First-principles data

tetragonal manganese ruthenium platinum nitride Mn6RuPtN2 [P4/mmm], biaxially strained by -1.5% in the (001) plane
functional: PBEsol
remark: doubtful
net moment: 0.6 μB per atom

Ba2Ti2Co2As4O [I4/mmm], -1.2% biaxial strain in the (001) plane
functional: PBE
net moment: 0.1 μB per atom

orthorhombic Hf-Mn-Ga-Al compound HfMn6Ga4Al2 [Immm]
functional: PBE
net moment: 0.6 μB per atom

CoPtCu [P3m1], +0.8% biaxial strain in the (0001) plane
functional: LAK
net moment: 0.8 μB per atom

orthorhombic manganese zirconium tungsten oxide Mn2ZrWO8 [Amm2]
functional: HSE06
net moment: 0.7 μB per atom

Sr2RuTaO6 [P4/mmm]
functional: WC
net moment: 0.1 μB per atom

Fe3Co4Ni2Ge3 [P-3m1], on the lattice of Fe3Co4Ni2Si3
functional: LDA
net moment: 1.0 μB per atom

triclinic rubidium sodium vanadium oxide RbNa2V3O9 [P-1]
functional: r²SCAN
net moment: 0.0 μB per atom

cubic Pd-Fe compound PdFe [Pm-3m]
functional: r²SCAN
remark: not the ground state
net moment: 1.8 μB per atom
expt.: PdFe (disordered fcc, Fm-3m): saturation moment per atom = 1.5 μB (298 K, atomically disordered)

rhombohedral potassium manganese hafnium fluoride K2Mn3HfF12 [R-3m]
functional: PBE+U
net moment: 0.3 μB per atom

tetragonal HgNd2GeO6 [P4/mmm]
functional: PBEsol
net moment: 0.7 μB per atom

hexagonal rubidium nickel iodide RbNiI3 [P6_3/mmc]
functional: PBEsol0
net moment: 0.4 μB per atom

trigonal calcium manganese antimonide CaMn2Sb2 [P-3m1], under 6 GPa pressure
functional: LDA
net moment: 0.0 μB per atom

rhombohedral Fe-Ir-Sn compound FeIr3Sn4 [R3], biaxially strained by +2.4% in the (0001) plane
functional: r²SCAN
remark: not the ground state
net moment: 0.2 μB per atom

orthorhombic Mn-Pt-Ni compound Mn2PtNi5 [Pmmm]
functional: PBEsol
net moment: 1.1 μB per atom

BaCoF4 [Cmc21]
functional: PBEsol
net moment: 0.5 μB per atom

Ni2Cu3 [R-3m], +3% uniaxial strain along [0001]
functional: AM05
remark: doubtful
net moment: 0.0 μB per atom

tetragonal Fe-Co-Al compound Fe2CoAl [P4/mmm], shear strain of +1.5% between the [110] and [001] directions
functional: PBEsol
net moment: 1.4 μB per atom

orthorhombic Ba-Co-Ga compound Ba2CoGa3 [Fmmm]
functional: PBE
net moment: 0.1 μB per atom

monoclinic potassium sodium nickel oxide KNa5NiO4 [Cc]
functional: PBE+U
net moment: 0.2 μB per atom

orthorhombic Mo-Fe compound MoFe [Cmme]
functional: LDA
net moment: 1.0 μB per atom

LiNbO3-type nickel titanium oxide
functional: PBE
net moment: 0.0 μB per atom
expt.: NiTiO3 (R-3): saturation moment per atom = 0.446 μB (in a saturating field, 1.5 K, pulsed-field magnetisation)

orthorhombic tantalum vanadium oxide TaVO4 [Pmn2_1]
functional: r²SCAN
net moment: 0.3 μB per atom

monoclinic yttrium ruthenium iron silicide Y2Ru3Fe3Si4 [P2/m]
functional: revPBE+U
net moment: 0.4 μB per atom

monoclinic caesium chromium tribromide [C2/m], same cell size and shape as CsCrCl3
functional: PBEsol
net moment: 0.8 μB per atom

cubic Mn-Al compound MnAl3 [Pm-3m]
functional: LDA (VWN)
net moment: 0.5 μB per atom

orthorhombic europium manganese boride Eu2Mn5B4 [Fmmm]
functional: PBE+U
net moment: 0.3 μB per atom

CsRbMnH6 [F-43m]
functional: HSE06
net moment: 0.3 μB per atom

monoclinic molybdenum iron nitride Mo3FeN4 [P2/m]
functional: PBEsol
net moment: 0.3 μB per atom

monoclinic cesium cobalt oxide Cs3CoO3 [P2_1/c]
functional: PBE+U
net moment: 0.6 μB per atom

Li2CrF6 [P42/mnm], +1% uniaxial strain along [001]
functional: PBEsol
net moment: 0.2 μB per atom

tetragonal Co5Ge2Si3 [P4/mmm], under 6 GPa pressure
functional: PBEsol
net moment: 0.3 μB per atom